Computed values

formula & space group & system & method & calculated band gap [eV] & expt. \\
\hline
In2Ge3N4 & P21/m & - & r²SCAN & 0.00 & - \\
CsFeO$_2$ & P2$_1$3 & - & r²SCAN+U & 3.75 & - \\
Ti$_2$O$_3$ & C2/c & - & r²SCAN+U+rVV10 & 0.94 & Ti2O3 (corundum, R-3c): band gap = 0.1 eV (earlier experiment) \\
MgGeAs2 & I-42d & - & rev-vdW-DF2 & 0.58 & - \\
Li$_2$FeP$_4$O$_{12}$ & Pmna & - & HSE & 4.50 & - \\
HgBe$_3$O$_4$ & I-42m & - & r²SCAN+rVV10 & 2.05 & - \\
BiFe$_3$O$_6$ & Pna2$_1$ & - & r²SCAN+U+rVV10 & 1.79 & - \\
KMgIrH$_6$ & P3m1 & - & HSE & 4.99 & - \\
Mn$_3$FeSi$_6$ & Pcc2 & spin-restricted & r²SCAN & 0.00 & - \\
CdAlSiAs$_3$ & I-42d & - & HSE & 1.70 & - \\
Ca$_4$VO$_5$ & R-3m & - & r²SCANh & 2.60 & - \\
ScMo(BO3)2 & C2/c & - & BEEF-vdW & 1.38 & - \\
MnBr2 & P-3 & - & r²SCANh & 3.85 & MnBr2 (P-3m1): band gap = 5.1 eV (film, 2 layers, 1.7 K, scanning tunnelling spectroscopy) \\
Mn$_4$CoGa & P4$_2$/mmc & - & r²SCAN & 0.00 & - \\
FeNi$_2$Bi & Amm2 & - & r²SCAN+rVV10 & 0.00 & - \\
BP & P6$_3$mc & - & HSE & 2.07 & BP (zinc blende, F-43m): band gap = 2.0 eV \\
Al$_2$GeO$_5$ & Cmcm & - & HSE & 6.11 & - \\
Fe$_3$Rh$_4$Cd & Im-3m & - & r²SCAN & 0.00 & - \\
CSb$_3$ & P-3m1 & - & r²SCAN+rVV10 & 0.00 & - \\
RuCrO4 & P2_1/c & - & HSE & 0.00 & - \\
SiO$_2$(NO$_2$)(NO$_3$) & R-3m & - & r²SCAN+rVV10 & 1.61 & - \\
RhSbTeO$_6$ & P31c & - & r²SCAN+rVV10 & 0.78 & - \\
Ag$_2$ZnSnS$_3$ & P2$_1$ & - & r²SCAN+rVV10 & 1.48 & - \\
MoRu$_2$Cu & Fm-3m & - & r²SCAN & 0.00 & - \\